Calculated properties

Compound	Symmetry	System	Functional	Remark	Cell volume per atom [Å^3/atom]	measured
ordered SrS0.75Se0.25	P4/mmm	at 0.5 GPa	HSE	-	28.1	-
Ge5SnS5Te	P3m1	-	DFT-LDA	-	21.5	-
ordered Mg0.25Hg0.75S0.25Se0.5Te0.25	Cm	+2.4% biaxial strain in the (100) plane	r²SCAN	-	30.0	-
Mg2HgZnTe2Se2	Pmm2	-	mBEEF	-	29.4	-
SiO2	P21/c	-0.8% biaxial strain in the (001) plane	non-SCC DFTB (tight binding)	-	13.2	unstrained SiO2 (P3121): volume 12.58 Å³/atom (diffraction)
ordered In0.6Ga0.2Al0.2P	Cm	-	PBE0	-	23.4	-
α-cristobalite GeO2	P41212	-	DFT-LDA	-	13.8	GeO2 (P42/mnm): volume 9.26 Å³/atom (diffraction)
Nb3RuCN3	Pm	-	HSE	-	10.6	-
HfZr3Cu2	P4mm	-	r²SCAN	-	19.1	-
SnVGe2	Pmc21	-	GGA-PBEsol	-	19.9	-
MgCN2	R-3m	+1% biaxial strain in the (11-20) plane	mBEEF	-	11.0	-
NaGaSbH	P3m1	-	SevenNet-l3i5+D3(BJ) (machine-learned potential)	-	20.7	-
tetragonal Mn3Ga	-	-2% uniaxial strain along [001]	PET-OMat-S (machine-learned potential)	-	12.4	-
Ge5C	Imm2	-	GGA-PBEsol	-	18.6	-
bulk Janus 3R-MoSSe	-	at 2 GPa	r²SCAN+D3(BJ)	-	18.4	-
Ti2Sn	Cmmm	-	r²SCAN	-	18.3	Ti2Sn (P63/mmc): volume 17.81 Å³/atom (diffraction)
CaC2N2Se2	C2/c	-	r²SCAN	-	18.9	-
CoPt2Sn	P4/mmm	-	HSE	not the ground state	15.6	-
ordered In0.25Ga0.75Te0.75S0.25	P3m1	at 1.5 GPa	r²SCAN+D3(BJ)	-	28.0	-
CdSbP	C2	-	PET-MAD-S 1.6 (machine-learned potential)	-	27.1	-
Hf3AuAl3Si2	P-62m	-	MACE-MPA-0 (machine-learned potential)	-	17.1	-
rutile SnO2	P42/mnm	+0.8% uniaxial strain along [110]	HISS	-	11.8	unstrained SnO2 (P42/mnm): volume 11.91 Å³/atom (diffraction)
CoPt3	Pm-3m	-	PET-OMat-S (machine-learned potential)	-	14.6	volume 14.06 Å³/atom (diffraction)
Pb2CdI6	P-31m	at 6 GPa	r²SCAN+D3(BJ)	-	33.2	-
ordered Mg0.5Cd0.5S	Cm	-	r²SCAN	-	24.0	-
GeSiC	P3m1	at 9 GPa	HSE	-	13.1	-
BSi2As	I-42d	-0.75% biaxial strain in the (001) plane	GGA-PBEsol	-	16.0	-
MgGeN2	R-3m	-	PET-OMAD-S (machine-learned potential)	-	9.5	-
Ru2O3	R-3c	-	DFT-LDA	-	10.1	-
SbSeCl	R3m	-	PET-OMAD-S+D3(BJ) (machine-learned potential)	-	26.2	-
MoRu2Ni	P4/mmm	-	GGA-PBEsol	-	13.0	-
MnCu	P4/mmm	-	SevenNet-l3i5 (machine-learned potential)	doubtful: it relaxed to a cell whose proportions differ from the given one's by over 8%	13.3	-